Calculated properties

rhombohedral Hf11N12 in R-3m / DFT (r2SCAN) / modulus of elasticity in shear: 167 GPa / Young's modulus: 412 GPa
monoclinic CuLiO2 in C2/m / r²SCAN+U / ΔH_f: -1.24 eV atom⁻¹
hexagonal Sc3In in P63/mmc / DFT (r2SCAN) / cell volume per atom: 23.1 A^3/atom; vs measured: volume = 23.13 Å³/atom (diffraction)
orthorhombic SnCu6Ni in Pmmn / DFT (r2SCAN) / ρ_calc: 9.12 g/cm3 / E_hull (compound itself excluded from the hull): 15 meV/atom / cohesive energy: 3.95 eV atom⁻¹ / total density of states (TDOS) at E_F: 0.32 per eV per atom
hexagonal CrMgCuTe3 in P-6c2 / r²SCAN+rVV10 / magnetic moment per atom: 0.00 μB/atom
triclinic In4C in P-1 / DFT (r2SCAN) / cell volume per atom: 23.3 A^3/atom
monoclinic Mo2WN3 in C2/m / DFT (r2SCAN) / ρ_calc: 10.54 g/cm3 / E_hull (compound itself excluded from the hull): 14 meV/atom / cohesive energy: 6.12 eV atom⁻¹ / total density of states (TDOS) at E_F: 0.22 per eV per atom
tetragonal Li8MnCrP4O8 in P-4, (101) slab / DFT (r2SCAN) (remark: perhaps lowered by a distortion) / surface energy: 0.91 J/m^2
tetragonal Ni5TiGe in I4/mmm / DFT (r2SCAN) (remark: the magnetic order is undecided) / max. atomic moment: 0.12 μ_B / magnetization: 0.01 T / modulus of the electron spin polarization P(E_F): 10 % / ferromagnetic stabilization energy relative to the lowest competing magnetic order: 1 meV per magnetic atom
B2CO in Pm / DFT (r2SCAN) / magnetic moment per atom: 0.00 μB/atom
monoclinic Cr2La2B3 in C2/m / DFT (r2SCAN) / magnetic moment per atom: 0.00 μB/atom
tetragonal Al2ZnSi2 in P42/nmc / DFT (r2SCAN) / cell volume per atom: 19.7 A^3/atom
hexagonal Hf6N5 in P63/mcm / DFT (r2SCAN) / cell volume per atom: 12.8 A^3/atom
monoclinic MoIn2O5 in Cc / r²SCAN+U (remark: the magnetic order is undecided) / max. atomic moment: 1.19 μ_B / magnetization: 0.23 T / ferromagnetic stabilization energy relative to the lowest competing magnetic order: 0.0 meV per magnetic atom
cubic BaB6 in Pm-3m / DFT (r2SCAN) / ρ_calc: 4.32 g/cm3 / E_hull (compound itself excluded from the hull): -503 meV/atom / cohesive energy: 6.10 eV atom⁻¹; vs measured: density = 4.36 g/cm³ (cubic, 289 K)
orthorhombic MoCoF7 in Imma / HSE06+D3 / max. atomic moment: 2.60 μ_B / magnetization: 0.00 T / ferromagnetic stabilization energy relative to the lowest competing magnetic order: -2 meV per magnetic atom
rhombohedral SnAl2As2 in R3m / r²SCAN+rVV10 / ΔH_f: -0.41 eV atom⁻¹
Ti4ON3 in Pm-3m / DFT (r2SCAN) / calculated bandgap: 0.00 eV
orthorhombic Si3B3P3H16 in I212121 / DFT (r2SCAN) / optical dielectric constant calculated with r2SCAN: 1.55
MgSe in Fm-3m / a fit to the RPA's screening (on r²SCAN's bands) / range-separation parameter μ: 1.11 Å⁻¹
monoclinic AgO in P21/c / DFT (r2SCAN) / ρ_calc: 7.60 g/cm3 / E_hull (compound itself excluded from the hull): -34 meV/atom / cohesive energy: 3.01 eV atom⁻¹; vs measured: density = 7.44 g/cm³ (293 K)
tetragonal CuMnBaAsTe in P4/nmm, (001) slab / r²SCAN+rVV10 / surface energy: 0.71 J/m^2
monoclinic Mn4N3 in C2/m / DFT (r2SCAN) / ΔH_f: -0.58 eV atom⁻¹
monoclinic Ni2MnLa in P2/c / DFT (r2SCAN) / cell volume per atom: 18.5 A^3/atom
rhombohedral GaFe3O6 in R-3 / r²SCAN+U / cell volume per atom: 10.1 A^3/atom
Mg4V3O7 in R-3 / hybrid DFT (HSE06) / cell volume per atom: 9.5 A^3/atom
monoclinic MgSc2GeP4 in Pm / r²SCAN+rVV10 / ρ_calc: 3.21 g/cm3 / E_hull (compound itself excluded from the hull): 63 meV/atom / cohesive energy: 4.55 eV atom⁻¹ / total density of states (TDOS) at E_F: 0.06 per eV per atom
In2SiSe5 in Pnnm / r²SCAN+rVV10 / ΔH_f: -0.59 eV atom⁻¹
rhombohedral AlN9 in R-3m / DFT (r2SCAN) / cell volume per atom: 31.1 A^3/atom
Ni2SbTe in P-6m2, (0001) surface, no spin / DFT (r2SCAN) / work function φ: 4.88 eV
monoclinic MoInO3 in C2/m / DFT (r2SCAN) / ΔH_f: -1.82 eV atom⁻¹
tetragonal MnTiHfC in I4mm, double counting: fixed, bands: pbesol, kelvin: 600 / PBEsol+DMFT at 600 K with a fixed double counting, paramagnetic / DMFT spectral gap in the paramagnetic state: 0.0 eV / DMFT quasiparticle mass enhancement m*/m_b: 1.86 / γ per formula unit (DMFT): 19.6 mJ/(mol K²) / max. long-lived local moment m_z (DMFT, PM phase): 1.04 μ_B / largest instantaneous local magnetic moment along one axis from DMFT: 2.25 μ_B